Computed values

crystal & space group & theory & remark & calculated band gap Eg [eV] & lab value \\
\hline
O3W & #14 & r2SCAN+U & - & 2.57 & O3W (phase not stated): band gap = 2.7 eV (indirect, approximate) \\
Ni4P3 & #123 & DFT (r2SCAN) & - & 0.00 & - \\
Sm2TiO5 & Pnma & hybrid DFT (HSE06) & 4f levels left out & 5.26 & Sm2TiO5 (Pnma): optical gap = 4.7 eV (film, 298 K, oxidised Sm/TiO2 bilayer on quartz, Tauc plot) \\
AsGe & #12 & r2SCANh & - & 1.55 & AsGe (monoclinic layered, C2/m): band gap = 0.8 eV (single crystal, 77 K, scanning tunnelling spectroscopy) \\
CaO6Ta2 & #162 & DFT (r2SCAN) & - & 4.74 & CaO6Ta2 (phase not stated): band gap = 4.0 eV \\
Mg3Ni20As6 & Fm-3m & DFT (r2SCAN) & - & 0.00 & - \\
Al7As16BeGa7Pb & #5 & hybrid DFT (HSE06) & - & 1.32 & - \\
LaMoN3 & #33 & hybrid DFT (HSE06) & - & 1.73 & - \\
Al6P4Se8SiZn3 & #121 & hybrid DFT (HSE06) & - & 2.56 & - \\
Sr16Hf7VO32 & P2/m & PBE0 & - & 4.12 & - \\
CsLiO & #129 & rev-vdW-DF2 & - & 1.94 & - \\
MnPt2Zn2Al2 & R-3m & DFT (r2SCAN) & - & 0.00 & - \\